| Crystal | Symmetry | System | Theory | Remark | Average volume per atom [Å³/atom] | experiment |
|---|---|---|---|---|---|---|
| InScBN3 | Cm | - | PET-OMAD-S+D3(BJ) (machine-learned potential) | - | 11.1 | - |
| LiSbS2 | C2/c | +1.6% uniaxial strain along [010] | SevenNet-0 (machine-learned potential) | - | 21.6 | - |
| Ga3P2As | P3m1 | - | GFN1-xTB (tight binding) | - | 23.0 | - |
| NaCl-type NaI | - | - | MS2 | - | 33.6 | volume 33.90 Å³/atom (diffraction) |
| Nd4MnCd | F-43m | - | PBE | - | 29.0 | - |
| Ga4ScAlN6 | Cm | uniaxial [001] strain of -1.2% | r2SCAN+D3(BJ)-ATM | - | 11.6 | - |
| Ag5PS4I2 | Amm2 | - | revPBE+D3(BJ) | - | 23.0 | - |
| SrCa | Pmma | - | r2SCAN | - | 49.8 | - |
| Ga3Al3N5As | Cm | +2% isotropic strain within the (001) plane | MACE-MPA-0 (machine-learned potential) | - | 13.1 | - |
| iridarsenite (IrAs2) | - | - | r2SCAN | - | 17.7 | volume 17.34 Å³/atom (diffraction) |
| CuSn4 | Ccce | - | PET-MAD-S 1.6 (machine-learned potential) | doubtful | 24.9 | - |
| TiMoIr3Co3 | P-4m2 | +1% isotropic strain within the (001) plane | PBE | - | 13.3 | - |
| ReSTe | R3m | - | optB88-vdW | - | 21.3 | ReSTe (F-43m): volume 21.19 Å³/atom (diffraction) |
| SiGe | P3m1 | - | Tersoff (force field) | - | 21.3 | - |
| Bi2S3 | R-3m | uniaxial [11-20] strain of +2% | PBEsol+D3(BJ) | - | 24.4 | unstrained Bi2S3 (Pnma): volume 24.91 Å³/atom (diffraction) |
| Hf3ZrSe8 | P-42m | - | PBEsol | - | 23.0 | - |
| Cu3AgI4 | P-43m | - | GFN1-xTB (tight binding) | - | 31.1 | - |
| BaPbZr2O6 | P4/mmm | - | MACE-MPA-0 (machine-learned potential) | - | 15.2 | - |
| Li2Co12As7 | P-6 | - | PBE | - | 12.8 | - |
| ReIrCu2N6 | R-3 | pressurized to 12 GPa | PBEsol | - | 9.7 | - |
| HS | P63mc | - | LDA | - | 11.7 | - |
| CuSnO2 | I4mm | - | r2SCAN | - | 15.4 | - |
| TaRu2 | Fd-3m | - | PBE | - | 15.5 | - |
| VReS2Te2 | P-6m2 | +0.75% isotropic strain within the (0001) plane | PBE+D3(BJ) | - | 18.9 | - |
| Y2O3 | P42/nnm | - | SevenNet-l3i5 (machine-learned potential) | - | 15.4 | Y2O3 (Ia-3): volume 14.87 Å³/atom (diffraction) |
| MnFeCo6 | P4/mmm | - | MEAM (force field) | - | 11.2 | - |
| AlBN2 | R3m | - | LDA | - | 8.0 | - |
| Al3As2Sb | Cm | +1% biaxial strain in the (001) plane | r2SCAN | - | 25.2 | - |
| TaNbSe5 | Cm | uniaxial [001] strain of +3% | PBE | - | 32.8 | - |
| HP3-SiS2 | - | - | PBE | - | 23.2 | volume 21.34 Å³/atom (diffraction) |
| Cd5S4Se | Immm | - | LDA | - | 20.0 | - |
| Sn4CuAu3 | P-3m1 | +2% biaxial strain in the (0001) plane | PET-OMat-S (machine-learned potential) | - | 23.3 | - |